Calculated properties

## PtTh2N2 [P-3m1]
DFT (r2SCAN) results
crystal density: 11.60 g cm⁻³
energy relative to competing phases: 37 meV per atom
atomisation energy per atom: 7.08 eV atom⁻¹

## Mg3Pd2Au [Cmmm]
DFT (r2SCAN) results
crystal density: 8.19 g cm⁻³
energy relative to competing phases: 5 meV per atom
atomisation energy per atom: 3.47 eV atom⁻¹
DOS at the Fermi level: 0.34 per eV per atom

## TaTc [Pm-3m], (100) surface
DFT-PBE results
electron work function: 3.24 eV

## LiHS (lithium hydrosulfide) [P4/nmm]
r²SCAN+rVV10 results
crystal density: 1.38 g cm⁻³
energy relative to competing phases: 34 meV per atom
atomisation energy per atom: 3.18 eV atom⁻¹
expt.: LiHS (P42/mmc): density = 1.38 g/cm³

## Cs2PdBr4 (cesium tetrabromopalladate(II)) [P4/mmm]
DD-r²SCANH with spin-orbit coupling results
DD-r²SCANH Eg(min. direct) − Eg(fundamental): 0.04 eV

## ThZrCu4Sn2 [P-6m2]
DFT-PBE results
crystal density: 9.02 g cm⁻³
energy relative to competing phases: 11 meV per atom
atomisation energy per atom: 4.44 eV atom⁻¹
DOS at the Fermi level: 0.15 per eV per atom

## NaInF4 [I41/amd]
DFT (r2SCAN) results
average volume per atom: 11.9 Å³/atom

## Se dopant in Al42Ga6N48 under an applied strain of −1%
HSE (32% exact exchange) with Kumagai-Oba charge correction results
depth of the (+/−) charge transition level: 0.424 eV
effective electron correlation energy U: 0.251 eV
E_opt: 1.51 eV

## LuSc(PO4)2 [I-4m2]
hybrid DFT (HSE06) results
calculated direct band gap: 6.66 eV

## LiSiBO4 [C2221]
DFT (r2SCAN) results
crystal density: 2.78 g cm⁻³
atomisation energy per atom: 6.13 eV atom⁻¹

## Cd3PCl3 [Pm-3m]
hybrid DFT (HSE06) results
calculated Eg: 0.59 eV
expt.: Cd3PCl3 (phase not stated): optical gap = 2.7 eV (UV-visible absorption)

## ZrNF [P21/c]
r²SCAN+D4 results
heat of formation: -2.89 eV atom⁻¹

## NiIn2 [Fm-3m]
r²SCAN+rVV10 results
heat of formation: -0.18 eV atom⁻¹

## L12 Pt3Ga [Pm-3m]
DFT (r2SCAN) results
heat of formation: -0.46 eV atom⁻¹
expt.: formation enthalpy = -165 kJ/mol (powder, direct synthesis calorimetry at 1373 K)

## GaAlS3 [P-3m1]
r²SCAN+D4 results
energy relative to competing phases: 26 meV per atom

## CsMo2As2 [I4/mmm], (001) slab, different surface termination
r²SCAN+rVV10 results
specific surface energy: 0.97 J m-2

## silicon (111) surface strained by +1.4% with arsenic on two-thirds of its sites and hydrogen on the rest
hybrid DFT (HSE06) results
ionization potential (IP): 5.39 eV
electron affinity: 4.36 eV

## SmAu4Al8 [I4/mmm]
DFT (r2SCAN) results
heat of formation: -0.37 eV atom⁻¹

## Cs2ZrO3 (cesium zirconate) [Cmcm]
DFT (r2SCAN) results
heat of formation: -2.67 eV atom⁻¹

## HfO2 in the polar orthorhombic phase after addition of 1 O, 1 Y and 2 H and removal of 1 Hf (q = +1, structure 959893)
DFT (r2SCAN) results
E_rel (start = 0): -0.57 eV

## Lu5Ir2 [C2/c], (11-1) slab
DFT (r2SCAN) results
electron work function: 3.21 eV

## Cs4LiSiO4 [I-4]
DFT-PBE results
heat of formation: -1.84 eV atom⁻¹

## Mg2PdAg [Fm-3m]
DFT (r2SCAN) results
magnetic moment per atom: 0.00 Bohr magnetons per atom

## Y2MoTe3O12 [Pnma]
r²SCAN+D4 results
heat of formation: -2.24 eV atom⁻¹

## Y2NiIn [Amm2]
DFT (r2SCAN) results
average volume per atom: 24.0 Å³/atom

## Ac2Ru [I4/mcm]
DFT-PBE results
average volume per atom: 31.5 Å³/atom

## Pd(111)-supported Pt layer under an external strain of −2%
RPBE with the computational hydrogen electrode results
η(ORR): 0.480 V
HER overpotential: 0.21 V

## ThReSi [P4/nmm], (001) slab
DFT-PBE results
specific surface energy: 0.68 J m-2

## CoAlO3 [R3c], spin-paired calculation
DFT (r2SCAN) results
average volume per atom: 8.5 Å³/atom

## BiB3O6 (bismuth triborate) [R-3]
DFT (r2SCAN) results
average volume per atom: 11.8 Å³/atom
expt.: BiB3O6 (C2): volume = 11.13 Å³/atom (diffraction)

## MgMoO3 [C2/m]
HSE06 with spin-orbit coupling results
calculated Eg: 1.56 eV

## Rb2Ge2SiS5 [C2]
the learned potential PET-MAD, at its own relaxed structure and not DFT's results
MLIP-optimized volume: 30.15 Å³/atom
ML-potential formation energy at its own relaxed geometry: -0.799 eV atom⁻¹
energy above hull after MLIP-only relaxation: 125 meV per atom